Simulation summary

Tl2Sr2Se3 (thallium strontium selenide) in R-3m, No. 166 by PBE => average volume per atom 33.1 Å³/atom
Cs2YScO4 in Cmc21 by PBE => average volume per atom 26.4 Å³/atom
Al6Si4C7N2 in R-3m, No. 166 by r2SCAN => average volume per atom 10.8 Å³/atom
Ba5Bi2O6I4 in C2/m, No. 12 by r²SCAN+rVV10 => average volume per atom 32.6 Å³/atom
Ba3Lu2O5Cl2 in I4/mmm, No. 139 by PBE => average volume per atom 20.0 Å³/atom
V4NF5 in I4_1/amd, No. 141 by r²SCAN+U => average volume per atom 12.1 Å³/atom
NaNiH3 (sodium nickel hydride) in Pm-3m, No. 221 by r2SCAN => average volume per atom 7.6 Å³/atom
BaAg2O4 (barium silver oxide) in I4_1/a, No. 88 by r2SCAN => average volume per atom 15.1 Å³/atom
KPd3Br7 in R3 by r²SCAN+rVV10 => average volume per atom 27.2 Å³/atom
SrBiO3 (strontium bismuth oxide) in R-3, No. 148 by HSE06 => average volume per atom 15.6 Å³/atom; vs expt.: SrBiO3 (P21/c): volume 15.38 Å³/atom (diffraction)
Sc-Mg-Pt-Au compound ScMgPtAu in F-43m, No. 216 by r2SCAN => average volume per atom 17.5 Å³/atom
CaScBC2 in I4mm, No. 107, without spin polarization by r2SCAN => average volume per atom 13.6 Å³/atom
Ba2Ni5As7 (barium nickel arsenide) in P-4m2, No. 115 by r2SCAN => average volume per atom 20.3 Å³/atom
Cs2WO4 in P-3m1 by r2SCAN => average volume per atom 24.0 Å³/atom
Tl2PtS2 (thallium platinum sulfide) in Pnma, No. 62 by r²SCAN+rVV10 => average volume per atom 23.9 Å³/atom
CaPdZnP2 in I-4m2 by r2SCAN => average volume per atom 17.1 Å³/atom
SrZn2P2 (strontium zinc phosphide) in P-3m1, No. 164 by LAK => average volume per atom 21.2 Å³/atom
CuNiF4 in Cmmm by r²SCAN+U => average volume per atom 11.5 Å³/atom
silver vanadium trioxide in R32, No. 155 by PBE => average volume per atom 60.1 Å³/atom; vs expt.: AgVO3 (C2/c): volume 14.08 Å³/atom (diffraction)
Hf-Fe-Ga compound HfFe6Ga6 in Immm, No. 71 by r2SCAN => average volume per atom 13.8 Å³/atom
LiSmS2 in R-3m by vdW-DF-cx => average volume per atom 21.0 Å³/atom
Te2Se in P3m1, No. 156 by r²SCAN+rVV10 => average volume per atom 30.2 Å³/atom
LaPt2H2 in P6/mmm by r2SCAN => average volume per atom 14.1 Å³/atom
AgTi3Te6 (silver titanium telluride) in P-31m, No. 162 by r²SCAN+rVV10 => average volume per atom 26.7 Å³/atom